Simulation summary

r²SCAN run on BaNiSe2O8 (space group R-3, no. 148) finished: a-axis lattice constant = 4.998 Å, c = 22.55 Å, crystallographic density Dx = 4.922 g cm⁻³, average nearest-neighbor distance ⟨dNN⟩ = 1.798 Å
r²SCAN run on Zr5CdPb3 (space group P63/mcm), -1% biaxial strain in the (0001) plane finished: a-axis lattice constant = 8.789 Å, c = 6.033 Å, crystallographic density Dx = 9.792 g cm⁻³, average nearest-neighbor distance ⟨dNN⟩ = 2.953 Å, minimum distance from Cd to its nearest neighbors = 2.894 Å, maximum first-shell Cd–neighbour separation r_max = 3.017 Å
GGA-PBEsol run on Ba2HfO4 (space group I4/mmm, no. 139), (110) in-plane biaxial strain of +0.5% finished: a-axis lattice constant = 4.138 Å, c = 13.40 Å, crystallographic density Dx = 7.484 g cm⁻³, average nearest-neighbor distance ⟨dNN⟩ = 2.237 Å, minimum distance from O to its nearest neighbors = 2.069 Å, maximum first-shell O–neighbour separation r_max = 2.096 Å
GGA-PBEsol run on Fe4CoGa2 (space group R-3m) finished: a-axis lattice constant = 3.988 Å, c = 17.39 Å, crystallographic density Dx = 8.771 g cm⁻³, average nearest-neighbor distance ⟨dNN⟩ = 2.400 Å
GGA-PBEsol run on SnHgS2 (space group P-3m1, no. 164) finished: a-axis lattice constant = 3.625 Å, c = 8.842 Å, crystallographic density Dx = 6.329 g cm⁻³, average nearest-neighbor distance ⟨dNN⟩ = 2.827 Å
r²SCAN run on Ru3Ni (space group Pmm2), +0.75% biaxial strain in the (001) plane finished: a-axis lattice constant = 2.715 Å, unit-cell edge length b = 4.212 Å, c = 4.551 Å, crystallographic density Dx = 11.55 g cm⁻³, average nearest-neighbor distance ⟨dNN⟩ = 2.588 Å, minimum distance from Ni to its nearest neighbors = 2.576 Å
rVV10 run on C7H6ClNO4S (space group P-1, no. 2), uniaxial strain ∥ [001]: -0.5% (remark: doubtful: the cell may not be fully relaxed) finished: a-axis lattice constant = 6.968 Å, unit-cell edge length b = 8.111 Å, crystallographic density Dx = 1.814 g cm⁻³, strain averaged over the two transverse directions = 0.162 % [observed: C7H6ClNO4S (P-1): a = 6.975, b = 8.231, c = 8.789 Å (298 K, on the paper's own axes)]
r²SCAN run on corundum-type Ti2O3 (space group R-3c), -1.5% uniaxial strain along [1-100] finished: a-axis lattice constant = 5.050 Å, c = 13.89 Å, crystallographic density Dx = 4.624 g cm⁻³, average nearest-neighbor distance ⟨dNN⟩ = 2.006 Å, minimum distance from O to its nearest neighbors = 2.005 Å, maximum first-shell O–neighbour separation r_max = 2.069 Å [observed: unstrained Ti2O3 (corundum, R-3c): a = 5.155, c = 13.61 Å, density 4486 kg/m³ (calculated density)]
r²SCAN run on Cu2CdGeTe4 (space group Fmm2) finished: a-axis lattice constant = 8.742 Å, unit-cell edge length b = 8.746 Å, c = 12.00 Å, crystallographic density Dx = 5.955 g cm⁻³, average nearest-neighbor distance ⟨dNN⟩ = 2.614 Å [observed: Cu2CdGeTe4 (stannite, I-42m): density 6.12 g/cm³ (300 K, X-ray)]
r²SCAN run on Ba2FeCu3Ga10 (space group Cm, no. 8), under 7.5 GPa pressure finished: a-axis lattice constant = 10.55 Å, unit-cell edge length b = 6.935 Å, c = 8.027 Å, crystallographic density Dx = 7.436 g cm⁻³, average nearest-neighbor distance ⟨dNN⟩ = 2.467 Å, minimum distance from Cu to its nearest neighbors = 2.307 Å
r²SCAN+D3(BJ) run on WReS2Te2 (space group Cm, no. 8), under 6 GPa pressure finished: a-axis lattice constant = 25.89 Å, unit-cell edge length b = 3.210 Å, c = 5.789 Å, crystallographic density Dx = 9.730 g cm⁻³, average nearest-neighbor distance ⟨dNN⟩ = 2.476 Å, minimum distance from Te to its nearest neighbors = 2.624 Å
r²SCAN run on MgNb2O5 (space group Cmcm) finished: a-axis lattice constant = 3.730 Å, unit-cell edge length b = 10.86 Å, c = 9.797 Å, crystallographic density Dx = 4.857 g cm⁻³, average nearest-neighbor distance ⟨dNN⟩ = 1.964 Å
HSE run on Sc2C3N6 (space group R-3c), at 2.5 GPa finished: a-axis lattice constant = 5.894 Å, c = 28.88 Å, crystallographic density Dx = 2.408 g cm⁻³, average nearest-neighbor distance ⟨dNN⟩ = 1.389 Å, minimum distance from N to its nearest neighbors = 1.216 Å, maximum first-shell N–neighbour separation r_max = 1.216 Å
r²SCAN run on Ni4AuAgIn6 (space group P2/m, no. 10) finished: a-axis lattice constant = 5.320 Å, unit-cell edge length b = 8.982 Å, c = 5.427 Å, crystallographic density Dx = 9.003 g cm⁻³, average nearest-neighbor distance ⟨dNN⟩ = 2.668 Å, conventional-cell β = 119.1 deg
r²SCAN run on rammelsbergite (nickel diarsenide) (space group Pnnm, no. 58), (001) in-plane biaxial strain of +0.75% finished: a-axis lattice constant = 4.790 Å, unit-cell edge length b = 5.813 Å, c = 3.525 Å, crystallographic density Dx = 7.055 g cm⁻³, average nearest-neighbor distance ⟨dNN⟩ = 2.359 Å, minimum distance from Ni to its nearest neighbors = 2.359 Å [observed: NiAs2 (Pnnm): a = 4.758, b = 5.795, c = 3.544 Å (on the paper's own axes); unstrained NiAs2 (rammelsbergite, Pnnm): density 7.1 g/cm³ (specific gravity)]
HSE run on La2TaNbO8 (space group P2) finished: a-axis lattice constant = 5.299 Å, unit-cell edge length b = 5.711 Å, c = 5.467 Å, crystallographic density Dx = 6.865 g cm⁻³, average nearest-neighbor distance ⟨dNN⟩ = 1.993 Å, conventional-cell β = 96.44 deg